Computed values

Task: estimate the HSE06 result for rutile niobium dioxide [P4_2/mnm, No. 136] (at 2.5 GPa).
Answer: mean density of states in a window of roughly ±0.2 eV centred on EF 0.312 states/eV per atom

Task: estimate the r2SCAN+SOC result for ZnHfTi2 [I4/mmm, No. 139].
Answer: mean density of states in a window of roughly ±0.2 eV centred on EF 0.885 states/eV per atom and Fermi-surface average of vF 2.207 10⁵ m/s

Q: What does PBEsol give for RuTa5 [P4/mmm, No. 123]?
A: The E_f is -0.18 eV atom⁻¹.

Q: What does HISS give for CuBiO4 [Cmmm, No. 65] (-1% biaxial strain in the (001) plane) (remark: doubtful: it relaxed to a cell whose proportions differ from the given one's by over 8%)?
A: The mean density of states in a window of roughly ±0.2 eV centred on EF is 0.143 states/eV per atom, the elastic strain energy is 2.149 meV per atom and the ⟨σ∥⟩ (tension positive) is -3.281 GPa.

Q: What does HSE06 give for GaPdAg [P-6m2, No. 187]?
A: The E_f is -0.42 eV atom⁻¹.

Q: What does PBEsol give for Rh2CaB2 [Fddd, No. 70]?
A: The E_f is -0.61 eV atom⁻¹.

Q: What does PET-OMAD-S+D3(BJ) (machine-learned potential) give for In2AlGaSe4 [Cm] (remark: doubtful: it relaxed to a cell whose proportions differ from the given one's by over 8%)?
A: The B0 is 31 GPa.

Task: estimate the LDA result for Al2HfSc3C2 [P3m1, No. 156].
Answer: mean density of states in a window of roughly ±0.2 eV centred on EF 0.662 states/eV per atom

Q: What does MACE-MPA-0 (machine-learned potential) give for ZnCoZr [Cmcm, No. 63] (-0.8% uniaxial strain along [001]) (remark: without LO-TO splitting)?
A: The maximum zone-center phonon frequency (no LO-TO splitting) is 238 cm^-1.

Task: estimate the PBEsol result for perovskite gadolinium scandate (-3% uniaxial strain along [001], other dimensions held).
Answer: net magnetic moment μ 1.40 μ_B/atom

Q: What does rVV10 give for Hf2ZrS2Se4 [P3m1, No. 156]?
A: The minimum optical phonon frequency ω_min at the Γ point (imaginary modes negative) is 18.29 cm^-1.

Task: estimate the SevenNet-0+D3(BJ) (machine-learned potential) result for Tl4LiF5 [I4/m, No. 87].
Answer: modulus of rigidity (Hill average) 9.05 GPa, isotropic Young's modulus in the Voigt–Reuss–Hill (VRH) scheme 23.51 GPa, single-crystal elastic constant C11 23.45 GPa, single-crystal elastic constant C12 12.67 GPa, single-crystal elastic constant C13 17.87 GPa and single-crystal elastic constant C33 45.29 GPa

Q: What does r²SCAN give for RuPt2Al3 [P4/mmm]?
A: The mean atomic volume is 13.9 Å^3/atom.

Q: What does PBEsol give for Zn3Mg3S4Te2 [P3m1, No. 156]?
A: The modulus of rigidity (Hill average) is 17.54 GPa, the isotropic Young's modulus in the Voigt–Reuss–Hill (VRH) scheme is 47.51 GPa, the single-crystal elastic constant C11 is 80.74 GPa, the single-crystal elastic constant C12 is 41.22 GPa, the single-crystal elastic constant C13 is 34.88 GPa and the single-crystal elastic constant C33 is 106.3 GPa.

Q: What does HSE06 give for Sr2SH2 [I4/mmm, No. 139]?
A: The theoretical lowest direct band-gap energy E_dir is 3.704 eV.

Task: estimate the WC result for Pt (platinum) [Fm-3m, No. 225] (+0.5% biaxial strain in the (110) plane).
Answer: mean atomic volume 15.2 Å^3/atom
Measurements on unstrained Pt (Fm-3m) find a volume of 15.09 Å³/atom (diffraction).